DFT results

* Mn₄Se₃Te, freestanding sheet, uniaxially strained by +1.5% along a shortest lattice vector: WC N(E) within ~0.2 eV of E_F 0.432 states/eV per atom, spin polarisation of the electronic states near the Fermi level 43.17 %, largest local magnetic moment (spin contribution) 1.594 Bohr magnetons
* Pb₂ZnF₆ (lead zinc fluoride) (space group Immm): rev-vdW-DF2 (remark: doubtful) hole effective mass (harmonic mean over directions) 2.886 m_e
* Pb2SnHfO6 (space group P4mm): PBEsol electron effective mass 0.34 m_e
* marcasite-type RuAs₂, at 16 GPa: PBEsol volume 15 Å³ per atom; vs observed: RuAs2 (Pnnm) at ambient pressure: volume 16.61 Å³/atom (diffraction)